Calculated properties

[GGA-PBEsol] MoSiTi in No. 129 (remark: without LO-TO splitting): highest Γ-point phonon frequency = 397 1/cm
[r²SCAN] GeRu3Zn2 in No. 10: atomic volume = 13.4 Å³/atom
[r2SCAN+rVV10] As2CdO6Pb in No. 146: theoretical Eg^dir = 1.628 eV
[TPSS] Cd4O5Sr in No. 87 (remark: doubtful: it includes the strain energy of another functional's geometry): formation enthalpy = -1.41 eV per atom
[r²SCAN] As3In5O2S in No. 25, uniaxial [100] strain of -0.8%: a = 3.935 Å, lattice constant b = 12.54 Å, lattice constant c = 5.842 Å, D_calc = 4.973 g/cm³, average nearest-neighbor distance ⟨dNN⟩ = 2.319 Å, shortest As nearest-neighbour distance = 2.572 Å
[PET-MAD-S 1.6+D3(BJ) (machine-learned potential)] Ag2CdSiTe4 in No. 121: Hill-averaged shear modulus GH = 14.03 GPa, polycrystalline Young's modulus (Hill) = 38.30 GPa, elastic modulus C11 = 57.30 GPa, elastic modulus C12 = 41.90 GPa, elastic modulus C13 = 41.64 GPa, elastic modulus C33 = 60.36 GPa
[GGA-PBEsol] CoNi2Pd in No. 160, (0001) biaxial strain, ε = -1.2%: lowest zone-centre optic mode frequency (negative when imaginary) = 79.59 1/cm
[MACE-MPA-0 (machine-learned potential)] Al2GaInN4 in No. 12, at 8 gigapascals: atomic volume = 9.7 Å³/atom
[GGA-PBEsol] As2Mo in No. 12, [001], [010] shear strain component = +2.25%: lowest zone-centre optic mode frequency (negative when imaginary) = 138.7 1/cm
[SevenNet-l3i5 (machine-learned potential)] AlBiO6Zn2 in No. 146: lowest zone-centre optic mode frequency (negative when imaginary) = 96.84 1/cm
[rVV10] SrNiCuZn in R3m: formation enthalpy = -0.21 eV per atom
[vdW-DF-C09] Al9Mo2Ru in No. 149 (remark: doubtful: it includes the strain energy of another functional's geometry): formation enthalpy = -0.22 eV per atom
[Stillinger-Weber (force field)] hexagonal CdTe, at 2 gigapascals (remark: without LO-TO splitting): highest Γ-point phonon frequency = 179 1/cm; vs expt.: CdTe (F-43m) at ambient pressure: highest zone-centre phonon = 141 cm⁻¹ (Raman scattering)
[HSE] Pd5ZnP in P4/mmm: lowest zone-centre optic mode frequency (negative when imaginary) = 76.30 1/cm
[r²SCAN] Ge2Lu2O7 in No. 12, fixed Lu2Si2O7 cell: average nearest-neighbor distance ⟨dNN⟩ = 1.795 Å, ⟨dNN⟩ (Ge site, 4-fold coordination) = 1.722 Å
[PBEsol+D3(BJ)] CsHI2 in No. 140 (remark: without LO-TO splitting): highest Γ-point phonon frequency = 1071 1/cm
[GGA-PBEsol] rock-salt ZrC in Fm-3m, -2% uniaxial strain along [111] (remark: without LO-TO splitting): highest Γ-point phonon frequency = 456 1/cm; vs expt.: unstrained ZrC (Fm-3m): zone-centre TO phonon = 13 THz (zone-centre optical mode, TO and LO not distinguished)
[MACE-MPA-0 (machine-learned potential)] Al3Li2NiY3 in No. 189: lowest zone-centre optic mode frequency (negative when imaginary) = 96.77 1/cm
[optPBE-vdW] LiSc2TaO6 in R3: Hill-averaged shear modulus GH = 61.90 GPa, polycrystalline Young's modulus (Hill) = 156.6 GPa, elastic modulus C11 = 233.5 GPa, elastic modulus C12 = 99.77 GPa, elastic modulus C13 = 49.48 GPa
[r²SCAN] tetragonal Cu2HgI4, uniaxial [001] strain of +3%: lowest zone-centre optic mode frequency (negative when imaginary) = 36.20 1/cm
[vdW-DF-C09] BiSb2ScSe2Te4 in No. 6, (010) biaxial strain, ε = +1.5%: energy difference ΔE with respect to the unstrained lattice = 3.215 meV/atom, average in-plane stress (σxx + σyy)/2 (tensile > 0) = 1.139 GPa
[PBEsol+DMFT] HfP2V3 in No. 107, (110) biaxial strain, ε = -1.5%: maximum long-time d-shell magnetic moment in the paramagnetic phase = 0.465 μ_B, max. instantaneous d moment = 1.943 μ_B, effective mass enhancement = 1.292
[GGA-PBEsol] V2Pt3Zn in P4/mmm, +1.5% uniaxial strain along [001]: atomic volume = 14.0 Å³/atom
[HISS] GeO8SiTi2 in No. 119: compression modulus = 266 GPa
[r2SCAN+SOC] HfMoGa in Imma: formation enthalpy = -0.37 eV per atom
[r2SCAN+rVV10] Rh7Ga in Fm-3m: formation enthalpy = -0.18 eV per atom
[PET-OMAD-S (machine-learned potential)] Si7C in P-4m2, -2.4% biaxial strain in the (110) plane: orientation-averaged phonon thermal conductivity at 300 K = 32.38 W m⁻¹ K⁻¹, κph(300 K) perpendicular to the c axis = 37.12 W m⁻¹ K⁻¹, c-axis κ_lat at 300 K = 22.90 W m⁻¹ K⁻¹, direction-averaged lattice contribution to the thermal conductivity at 300 K with every element isotopically pure = 33.23 W m⁻¹ K⁻¹
[GGA-PBEsol] Al5Mg in No. 189: atomic volume = 17.2 Å³/atom
[r²SCAN] GeNiSi in No. 216: formation enthalpy = -0.19 eV per atom
[r²SCAN] InRhRuSn in No. 216: formation enthalpy = -0.25 eV per atom
[LDA] ScNbO4 in C2/m: electron effective mass = 0.95 m_0
[HISS] Mo2Ru2CoIrSi6 in Fmm2: DOS within ~0.4 eV of EF = 0.292 states/eV per atom